{"formula": "B19 TiAu martensite", "xc": "DFT-LDA", "net magnetic moment [μB/atom]": 0.22}
{"formula": "VCrC", "sg": "P3m1", "case": "on the lattice of HfCrC", "xc": "HSE12", "calculated band gap [eV]": 0.00}
{"formula": "cubic ordered Ta₀.₇₅Nb₀.₂₅", "sg": "Fm-3m", "xc": "rev-vdW-DF2", "calculated band gap [eV]": 0.00}
{"formula": "tetragonal Hf₄CoSi", "sg": "I422", "xc": "MACE-MPA-0 (machine-learned potential)", "bulk modulus [GPa]": 144}
{"formula": "Mg2SnGeS6", "sg": "R3", "xc": "GW (G0W0@HSE06)", "calculated band gap [eV]": 2.48}
{"formula": "orthorhombic SiZr₂TiO₈", "sg": "Cmm2", "xc": "DFT (PBEsol)", "formation energy [eV/atom]": -3.11}
{"formula": "tetragonal LaHgAsO", "sg": "P4/nmm", "xc": "DFT (PBEsol)", "formation energy [eV/atom]": -1.71}
{"formula": "monoclinic FrBr₂", "sg": "C2/m", "xc": "DFT (PBEsol)", "formation energy [eV/atom]": -1.35}
{"formula": "monoclinic MgBi₂O₆", "sg": "C2/m", "xc": "HSE06 hybrid DFT", "calculated band gap [eV]": 1.63, "lab value": "MgBi2O6 (P42/mnm): optical gap 1.8 eV (diffuse reflectance)"}
{"formula": "orthorhombic SnCd₆S₃Te₄", "sg": "Imm2", "xc": "DFT (PBEsol)", "volume [Å³/atom]": 25.2}
{"formula": "tetragonal AgMg₂GaSe₄", "sg": "I-42m", "xc": "r2SCAN meta-GGA", "formation energy [eV/atom]": -1.00}
{"formula": "cubic RuCo₂Ga", "sg": "Fm-3m", "xc": "r2SCAN meta-GGA", "calculated band gap [eV]": 0.00}
{"formula": "scheelite LaNbO₄", "case": "+3% [001] uniaxial strain", "xc": "HISS+SOC", "calculated smallest direct gap [eV]": 6.705, "lab value": "unstrained LaNbO4 (monoclinic fergusonite, C2/c): band gap 4.35 eV (powder, UV-vis diffuse reflectance)"}
{"formula": "triclinic MgCd₂Hg₂O₅", "sg": "P1", "xc": "DFT-LDA", "volume [Å³/atom]": 15.4}
{"formula": "orthorhombic ZnBiCl", "sg": "Cmcm", "xc": "DFT-LDA", "density of states within about 0.2 eV of the Fermi level [states/eV per atom]": 0.024, "shear modulus (Hill average) [GPa]": 16.48, "Young's modulus (Hill average) [GPa]": 42.86, "Poisson's ratio (Hill average)": 0.300}
{"formula": "monoclinic MnHgCl₂", "sg": "C2/m", "case": "ε_biax = +2.4% in the (010) plane", "xc": "PBEsol+SOC", "net magnetic moment [μB/atom]": 0.00}